First-principles data

Crystal; Symmetry; System; Functional; Remark; Result; experimental value
Bi4As2S3; P-3m1; As_Bi[0] defect (3-fold site), 36-atom cell; HSE06+D3(BJ); -; "computed largest spacing between adjacent energy levels near the Fermi level 1.010 eV; computed E_LUMO − E_HOMO 1.010 eV"; -
Ag3PSe4; Pmn21; -; hybrid DFT (HSE06); -; "computed largest spacing between adjacent energy levels near the Fermi level 1.411 eV; computed E_LUMO − E_HOMO 1.411 eV"; -
Zn2SiO4-II; -; Au_Si defect, 1 in 4; BEEF-vdW; -; "computed largest spacing between adjacent energy levels near the Fermi level 1.160 eV; computed E_LUMO − E_HOMO 0.201 eV"; undoped Zn2SiO4 (willemite, R-3): band gap = 5.4 eV
ilmenite-type LiNbO3; R-3; Zn substituting for Nb, 25% Zn; WC; -; "computed largest spacing between adjacent energy levels near the Fermi level 2.407 eV; computed E_LUMO − E_HOMO 0.025 eV"; undoped LiNbO3 (R3c): optical gap = 3.78 eV
ordered Ga0.75Al0.25Se0.75S0.25; P63mc; Si_Al defect, 1 in 6; r²SCAN+D3(BJ); -; "computed largest spacing between adjacent energy levels near the Fermi level 1.316 eV; computed E_LUMO − E_HOMO 0.000 eV"; -
ilmenite NiTiO3; R-3; -; TM; not the ground state; "computed largest spacing between adjacent energy levels near the Fermi level 1.558 eV; computed E_LUMO − E_HOMO 1.558 eV"; -
GeAl2O4; Ama2; -; hybrid DFT (HSE06); -; "computed largest spacing between adjacent energy levels near the Fermi level 5.295 eV; computed E_LUMO − E_HOMO 5.295 eV"; -
Ni2SiO4 spinel; -; S_O defect, 1 in 16; hybrid DFT (HSE06); -; "computed largest spacing between adjacent energy levels near the Fermi level 3.119 eV; computed E_LUMO − E_HOMO 3.119 eV; total magnetization of the cell 16 Bohr magnetons; max. atomic spin moment m_s 1.756 Bohr magnetons"; -
Cu2SiS3; Cm; As substituting for S (next to 3 Cu and 1 Si), 1 in 18; WC; -; "computed largest spacing between adjacent energy levels near the Fermi level 1.047 eV; computed E_LUMO − E_HOMO 0.000 eV"; undoped Cu2SiS3 (phase not stated): band gap = 2.56 eV
GaIn2As3; Pm; In_Ga[0] defect (site 1 of 2), 24-atom cell; Hartree-Fock; -; "computed largest spacing between adjacent energy levels near the Fermi level 6.277 eV; computed E_LUMO − E_HOMO 6.277 eV"; -
PdPt3Se8; -; isolated sheet; r²SCAN+rVV10; -; "computed largest spacing between adjacent energy levels near the Fermi level 1.024 eV; computed E_LUMO − E_HOMO 1.024 eV"; -
In3CuP2Te2; P-4m2; Si_P defect, 1 in 8; r²SCAN+D3(BJ); -; "computed largest spacing between adjacent energy levels near the Fermi level 0.487 eV; computed E_LUMO − E_HOMO 0.000 eV"; -
Ga6P2As3Sb; Pmm2; -; M08-SO; -; "computed largest spacing between adjacent energy levels near the Fermi level 2.796 eV; computed E_LUMO − E_HOMO 2.796 eV"; -
TaLaBa2O6; R-3; P_O defect, 1 in 18; DFT (PBEsol); doubtful: the cell isn't fully relaxed; "computed largest spacing between adjacent energy levels near the Fermi level 1.380 eV; computed E_LUMO − E_HOMO 0.000 eV"; -
Li2MnTeO6; R3; -; hybrid DFT (HSE06); -; "computed largest spacing between adjacent energy levels near the Fermi level 2.947 eV; computed E_LUMO − E_HOMO 2.947 eV; max. atomic spin moment m_s 2.748 Bohr magnetons"; -
monoclinic Ga2S3; Cc; Au substituting for Ga (site 1 of 2), 1 in 24; r²SCAN+SOC; -; "computed largest spacing between adjacent energy levels near the Fermi level 2.030 eV; computed E_LUMO − E_HOMO 0.224 eV"; undoped Ga2S3 (Cc): band gap = 3.2 eV
CoCs2S2F; P-3m1; -; hybrid DFT (HSE06); -; "computed largest spacing between adjacent energy levels near the Fermi level 2.126 eV; computed E_LUMO − E_HOMO 2.126 eV"; -
ordered ZnS0.75Te0.25; Cm; -; hybrid DFT (HSE06); -; "computed largest spacing between adjacent energy levels near the Fermi level 1.868 eV; computed E_LUMO − E_HOMO 1.868 eV"; -
GaCd2AgSe4; Cm; V_Ag[0] defect, 32-atom cell; HLE17; -; "computed largest spacing between adjacent energy levels near the Fermi level 0.762 eV; computed E_LUMO − E_HOMO 0.000 eV"; undoped GaCd2AgSe4 (Pmn21): band gap = 1.7 eV (293 K, optical absorption edge)
GaIn2N3; R3; Al_Ga defect (site 2 of 2), 1 in 8; DFT (r2SCAN); -; "computed largest spacing between adjacent energy levels near the Fermi level 0.553 eV; computed E_LUMO − E_HOMO 0.553 eV"; -
ordered WS0.25Te1.75; P1; -; DD-PBE0; -; "computed largest spacing between adjacent energy levels near the Fermi level 0.905 eV; computed E_LUMO − E_HOMO 0.905 eV"; -
Ga3AlN4; Fmm2; Sn substituting for Al, 1 in 4; hybrid DFT (HSE06); -; "computed largest spacing between adjacent energy levels near the Fermi level 2.847 eV; computed E_LUMO − E_HOMO 0.000 eV"; Ga3AlN4 (alloy, P63mc): band gap = 3.95 eV (film, 106 nm, 300 K, spectroscopic ellipsometry)
RbCsTeF6; P3; V_F[0] defect (2-fold site), 27-atom cell; hybrid DFT (HSE06); -; "computed largest spacing between adjacent energy levels near the Fermi level 2.329 eV; computed E_LUMO − E_HOMO 2.329 eV; total magnetization of the cell 1 Bohr magnetons; max. atomic spin moment m_s 0.235 Bohr magnetons"; -
ordered Ga0.875Al0.125Se0.625S0.375; P3m1; Ge_Ga defect (site 4 of 7), 1 in 21; r²SCAN0; doubtful; "computed largest spacing between adjacent energy levels near the Fermi level 0.999 eV; total magnetization of the cell 1 Bohr magnetons"; -
gamma-GaSe; -; Cr_Se defect (site 1 of 2), 1 in 14; rVV10; -; "computed largest spacing between adjacent energy levels near the Fermi level 0.396 eV; computed E_LUMO − E_HOMO 0.000 eV"; undoped GaSe (R3m): band gap = 2.0 eV
GaIn5P4As2; P-4m2; Ge_In defect (next to 2 As and 2 P), 1 in 10; hybrid DFT (HSE06); -; "computed largest spacing between adjacent energy levels near the Fermi level 0.692 eV; computed E_LUMO − E_HOMO 0.000 eV"; -
bridgmanite (MgSiO3); Pnma; Pb substituting for Mg, 1 in 8; B1WC; -; "computed largest spacing between adjacent energy levels near the Fermi level 5.011 eV; computed E_LUMO − E_HOMO 5.011 eV"; undoped MgSiO3 (enstatite, Pbca): band gap = 8.8 eV (300 K, normal-incidence specular reflectance)
Mn3WO6; R-3; -; M05-2X; not the ground state; "computed largest spacing between adjacent energy levels near the Fermi level 6.013 eV; computed E_LUMO − E_HOMO 6.013 eV; max. atomic spin moment m_s 4.573 Bohr magnetons"; Mn3WO6 (Ni3TeO6-type, R3): ordered moment = 4.2 μB (for Mn, 5 K, neutron powder diffraction)
SnSb2Te4; R-3m; I_Te defect (3-fold site), 1 in 16; hybrid DFT (HSE06); -; "computed largest spacing between adjacent energy levels near the Fermi level 0.563 eV; computed E_LUMO − E_HOMO 0.000 eV"; -
ordered Mg0.5Hg0.5S; Pmc21; V_Mg[0] defect, 32-atom cell; RS-DDH; doubtful: the moment doesn't fit the electron count, so bands are partly filled on this k-mesh; "computed largest spacing between adjacent energy levels near the Fermi level 1.685 eV; computed E_LUMO − E_HOMO 0.000 eV; total magnetization of the cell 1.496 Bohr magnetons; max. atomic spin moment m_s 0.202 Bohr magnetons"; -
CrLiP2O7; P21; V_Li[0] defect, 44-atom cell; DFT (PBEsol); -; "computed largest spacing between adjacent energy levels near the Fermi level 1.438 eV; computed E_LUMO − E_HOMO 0.000 eV"; -
Na2SO3; P-3; neutral O vacancy, 36-atom cell; hybrid DFT (HSE06); -; "computed largest spacing between adjacent energy levels near the Fermi level 4.201 eV; computed E_LUMO − E_HOMO 4.201 eV"; -